Pb2SnTiO6 (space group P4/mmm), at 12 GPa
functional: DFT (PBEsol)
calculated band gap Eg: 2.4 eV

Ga2SeS (space group P63mc), -0.75% biaxial strain in the (0001) plane
functional: PBE+D3(BJ)
calculated band gap Eg: 1.3 eV

rock-salt ZnO (space group Fm-3m), -2% biaxial strain in the (111) plane
functional: PBE0@PBE
calculated band gap Eg: 3.2 eV
measured: unstrained ZnO (wurtzite, P63mc): band gap = 3.37 eV (bulk)

In6TeSe3S2, ultrathin sheet
functional: HSE06@PBE
calculated band gap Eg: 2.4 eV

In3Ga2P2As3 (space group R3m), +1% biaxial strain in the (0001) plane, other dimensions held
functional: HSE06 hybrid DFT
calculated band gap Eg: 0.6 eV

CdCl2 (space group R-3m), +2% biaxial strain in the (0001) plane
functional: DFT-LDA
calculated band gap Eg: 2.9 eV
measured: unstrained CdCl2 (R-3m): band gap = 6.4 eV (single crystal, near-normal-incidence reflectance)

cubic calcium fluoride (CaF2) (space group #225), P = 2.5 GPa
functional: GW (G₀W₀@PBE)
calculated band gap Eg: 10.9 eV
measured: CaF2 (Fm-3m) at ambient pressure: band gap = 12.0 eV

rhombohedral Cs4MgAs2Cl12 (space group #166), biaxial ε∥ = +1%, (10-10) plane
functional: HSE06@PBE
calculated band gap Eg: 4.2 eV